DFT results

Experimentally, S2Sn (berndtite, P-3m1) has a bulk modulus of 29 GPa (single crystal, linear P-V fit to 5 GPa, static compression). We ran r2SCAN on S2Sn (space group I-42d) and found that its compression modulus is 14 GPa.
When Al6MoZr (space group P4/mmm) is calculated with r2SCAN, the compression modulus is 128 GPa.
As measured, B2W (P63/mmc) has a bulk modulus of 349 GPa (powder, ultrasonic). When hP12-B2W (space group P63/mmc) is calculated with r2SCAN, the compression modulus is 337 GPa.
When Fe3Li4NiO16P4 (space group Pm) is calculated with r2SCAN+U, the compression modulus is 102 GPa.
When LuCu4In (space group P63mc) is calculated with r2SCAN, the compression modulus is 121 GPa.
When CRu3Ti (space group Pm-3m) is calculated with r2SCAN, the compression modulus is 288 GPa.
When ZrTaC2 (space group I41/amd) is calculated with r2SCAN, the compression modulus is 284 GPa.
We ran r2SCAN+rVV10 on ScTe2 (space group Immm) and found that its compression modulus is 55 GPa.
When LiNdOTe (space group P4/nmm) is calculated with r2SCAN+rVV10, the compression modulus is 62 GPa.
We ran r2SCAN+rVV10 on Mg3Se2Te (space group Cmc21) and found that its compression modulus is 46 GPa.
We ran r2SCAN on Ag4Sn4Sr3 (space group Immm) and found that its compression modulus is 51 GPa.
We ran r2SCAN on Mo6Nb (space group R-3m) and found that its compression modulus is 258 GPa.
When Ni3RhZn4 (space group Pmmm) is calculated with r2SCAN, the compression modulus is 176 GPa.
We ran PBEsol on La7N2Sn3 (space group Cmmm) and found that its compression modulus is 64 GPa.
When B2MoV (space group Amm2) is calculated with r2SCAN, the compression modulus is 307 GPa.
When BaAu2GeS4 (space group I222) is calculated with r2SCAN+rVV10, the compression modulus is 38 GPa.
We ran r2SCAN on GaTi4S8 (space group F-43m) and found that its compression modulus is 69 GPa.
We ran r2SCAN on ErFeSi (space group P4/nmm) and found that its compression modulus is 101 GPa.
When Ga2Mg2S3Te2 (space group P-3m1) is calculated with r2SCAN+rVV10, the compression modulus is 37 GPa.
We ran r2SCAN on Ag2HgSnTe4 (space group I-4) and found that its compression modulus is 41 GPa.
We ran r2SCAN on Fe6Ge6Hf (space group P6/mmm) and found that its compression modulus is 144 GPa.
When Mn2FeB2 (space group P4/mbm) is calculated with r2SCAN, the compression modulus is 222 GPa.
When lautite (AsCuS) is calculated with r2SCAN, the compression modulus is 76 GPa.
We ran r2SCAN+rVV10 on AgCsS3Th (space group Cmcm) and found that its compression modulus is 35 GPa.
We ran r2SCAN on Fe13Ir3 (space group Pm-3m) and found that its compression modulus is 211 GPa.
When HgLiMg3 (space group Cmcm) is calculated with r2SCAN, the compression modulus is 45 GPa.
In experiments on YAlO3 (Pnma), the bulk modulus is 192 GPa. When YAlO3 (space group Pnma) is calculated with r2SCAN+rVV10, the compression modulus is 213 GPa.
We ran r2SCAN on La2NO (space group R-3m) and found that its compression modulus is 132 GPa.
When Ti3CN2 (space group P-3m1) is calculated with r2SCAN, the compression modulus is 285 GPa.
When LuNaO6Ti2 (space group Pmn21) is calculated with r2SCAN, the compression modulus is 179 GPa.
We ran r2SCAN on K2Er2B2TeO10 (space group P21/c) and found that its compression modulus is 119 GPa.
We ran r2SCAN+rVV10 on AgGaS2Se2Zn2 (space group Cm) and found that its compression modulus is 67 GPa.